Computed values

Crystal  Symmetry  System  Theory  Remark  Result  expt.
Se6 Sn2 Ti1  C2/m  -  r²SCAN  -  electronic density of states near the Fermi level (within about 0.2 eV) 0.205 states/eV per atom  -
L12 Pt3Fe  Pm-3m  ruthenium replacing iron, 12.5% Ru substitution  TPSS  not the ground state; doubtful  electronic density of states near the Fermi level (within about 0.4 eV) 1.019 states/eV per atom; spin polarisation near the Fermi level -29.46 %; net μ_spin per cell 28.63 μ_B; largest single-site spin moment (m_max) 3.294 μ_B  -
La1 Zn2  Imma  -  MACE-MPA-0 (machine-learned potential)  -  formation energy per atom -0.37 eV atom⁻¹  formation enthalpy = -101.1 kJ/mol, or -0.3493 eV/atom (powder, 298 K, solution calorimetry in liquid tin)
MoSi2C3  Imm2  (010) surface, 19.3 Å film  DFT-LDA  -  electronic density of states near the Fermi level (within about 0.2 eV) 0.391 states/eV per atom  -
ordered PdSi0.5Ge0.5  Pmc21  -  GGA-PBE  doubtful: it includes the strain energy of another functional's geometry  formation energy per atom -0.46 eV atom⁻¹  -
ordered In0.5Al0.5N(010) surface  Pmc21  17.3 Å thick film  RPBE  doubtful: it includes the strain energy of another functional's geometry  surface energy 1.33 J/m²  -
NiCuZn2  Pmmm  (110) surface, 4.2 Å film  GGA-PBEsol  doubtful  electronic density of states near the Fermi level (within about 0.2 eV) 0.565 states/eV per atom  -
Ag2 Co1 Sn2(11-20) surface  P-6m2  6.6 Å thick film  GGA-PBEsol  -  surface energy 1.06 J/m²  -
ordered Mg0.25Zn0.75S0.5Se0.5(11-20) surface  P3m1  4.0 Å thick film  GGA-PBE  -  computed Eg^dir 2.856 eV  -
Br4 Cu1 Ga1  P2/m  2D sheet, 3 ML  PBEsol+D3(BJ)  -  computed band-gap energy 0.17 eV  -
Cd5 Te6 Zn1  P31m  neutral antisite zinc on the cadmium sublattice (site 2 of 2), 36-site supercell  HSE06@PBE  -  computed largest gap near EF 1.647 eV; computed occupied-unoccupied gap 1.647 eV  -
S1 Se1 Sn1  P3m1  -  LDA (VWN)  -  orientationally averaged effective hole mass (harmonic average) 0.716 m₀  -